First-principles data

Task: estimate the MACE-MPA-0 (machine-learned potential) result for LuZrCoNiAl (Pmm2).
Answer: arithmetic mean of the Voigt and Reuss shear moduli 36.63 GPa, Young's modulus (Voigt–Reuss–Hill average) 99.14 GPa, maximum zone-centre vibrational frequency of the computational cell 330.5 cm^-1, Voigt-Reuss-Hill Poisson ratio ν$_{VRH}$ 0.353, longitudinal wave velocity of the polycrystalline aggregate 4.464 km s⁻¹ and transverse acoustic velocity v$_{T}$ in polycrystalline form 2.125 km s⁻¹

Task: estimate the PET-OMat-S (machine-learned potential) result for HfTiNb$_{2}$Ge$_{2}$ (I4mm).
Answer: elastic modulus C$_{44}$ 56.06 GPa, Voigt-Reuss-Hill Poisson ratio ν$_{VRH}$ 0.312, longitudinal wave velocity of the polycrystalline aggregate 5.120 km s⁻¹, transverse acoustic velocity v$_{T}$ in polycrystalline form 2.677 km s⁻¹ and Debye temperature from elastic wave velocities 340.7 K

Task: estimate the DFT-PBEsol result for Li$_{2}$NbVSe$_{4}$ (P$\bar{6}$m2).
Answer: CBM effective mass 0.99 m0

Q: What does PET-MAD-S 1.6 (machine-learned potential) give for Sr$_{6}$N$_{2}$BiSb (Fm$\bar{3}$m)?
A: The formation energy is -1.1 eV atom⁻¹.

Q: What does DFT-PBEsol give for Zn on the Al site (ZnAl) (site 2 of 5) in La$_{2}$AgAl$_{7}$ (P$\bar{4}$m2) (1/28 substitution)?
A: The energy of substitution is -0.3 eV.

Q: What does RS-DDH give for a rhenium atom occupying a sulfur lattice site in β-gallium(II) sulfide (P63/mmc, hexagonal) (1 in 16)?
A: The calculated widest DOS gap near the Fermi level E$_{F}$ is 1.462 eV, the calculated energy gap between occupied and unoccupied states is 1.462 eV, the total spin magnetic moment of the cell is 3 Bohr magnetons and the largest local magnetic moment (spin contribution) is 2.342 Bohr magnetons.
Measurements on undoped GaS (2H beta layered hexagonal, P63/mmc) find a band gap of 2.58 eV (300 K, optical absorption).

Q: What does DFT (r2SCAN) give for the neutral N vacancy (VN) (site 1 of 4) in TaNb$_{7}$N$_{4}$ (P3m1) (cell size N$_{atoms}$ = 48)?
A: The mean outward NN displacement Δr around the defect is 0.017 Å and the largest displacement magnitude among host-lattice atoms is 0.029 Å.

Task: estimate the DFT-PBEsol result for Al substituting for Ga (7-fold site) in Ba4Ga2O (P21/m) (1 in 8).
Answer: energy of substitution 0.5 eV

Q: What does optB88-vdW give for a neutral C interstitial (C$_{\mathrm{i}}$) in Ca$_{2}$Pt$_{4}$NiGe$_{3}$ (P$\bar{4}$m2) (cell size N$_{atoms}$ = 30)?
A: The DOS near E$_{F}$ (about ±0.4 eV) is 0.554 states/eV per atom.

Task: estimate the DFT-PBEsol result for Pt$_{2}$AgIrCu$_{4}$Al$_{12}$ (Cm).
Answer: DOS near E$_{F}$ (about ±0.4 eV) 0.201 states/eV per atom and ΔE$_{mix}$ vs. P3m1 PtAgCu$_{2}$Al$_{6}$ and P3m1 PtIrCu$_{2}$Al$_{6}$ -7.795 meV per atom

Task: estimate the PET-OMAD-S (machine-learned potential) result for the neutral Cs vacancy (VCs) in Cs$_{2}$TcBr$_{4}$I$_{2}$ (I4/mmm) (36 atoms per supercell, pure elements as reference).
Answer: defect formation enthalpy ΔH$_{f}$ 3.6 eV

Q: What does DFT-PBEsol give for TaW$_{7}$ (Pm$\bar{3}$)?
A: The DOS near E$_{F}$ (about ±0.4 eV) is 0.545 states/eV per atom, the arithmetic mean of the Voigt and Reuss shear moduli is 126.7 GPa, the Young's modulus (Voigt–Reuss–Hill average) is 333.4 GPa, the elastic modulus C$_{11}$ is 600.6 GPa, the elastic modulus C$_{12}$ is 152.0 GPa and the elastic modulus C$_{44}$ is 84.73 GPa.